Formula	Symmetry	Case	experiment	Functional	Remark	Result
RbCN	Pmmn	-	-	PET-OMat-S (machine-learned potential)	-	lowest optical phonon at the zone centre (negative if imaginary) 42.28 cm⁻¹
Ca2FeCo3Si2P2	C2	+2.4% biaxial (001) strain at constant perpendicular cell length	-	optB88-vdW	-	density of states within about 0.2 eV of the Fermi level 0.530 states/eV per atom; energy relative to the unstrained cell 12.58 meV/atom; mean in-plane stress, positive in tension 5.134 GPa
lithium selenogallate (LiGaSe2)	P-4m2	-	LiGaSe2 (Pna21): band gap 3.3 eV (powder, diffuse reflectance)	QSGW	-	calculated band gap 3.4 eV
Ca2DyS3	P-3m1	-	-	WC	-	density of states within about 0.2 eV of the Fermi level 2.937 states/eV per atom; spin polarisation near the Fermi level -94.24 %; largest spin moment on one atom 4.550 μB
SiGeTe2I2	P-1	-	-	LDA	doubtful: it includes the strain energy of another functional's geometry	formation energy -0.2 eV per atom
Ba2Zn4AlGaPb2	Amm2	-	-	AM05	doubtful: it includes the strain energy of another functional's geometry	formation energy -0.2 eV per atom
wurtzite-derived Zn2PN3	-	uniaxially strained by +2% along [100], zero transverse strain	-	r²SCAN+D3(BJ)	-	mean electronic relative permittivity 5.052; long-wavelength refractive index (mean over directions) 2.248
RbSnSb	P3m1	-	-	PET-OMAD-S (machine-learned potential)	-	elastic constant C44 16.15 GPa; Poisson's ratio (Hill average) 0.301; longitudinal speed of sound in a polycrystal 2.912 km/s; transverse speed of sound in a polycrystal 1.553 km/s; elastic Debye temperature 154.4 K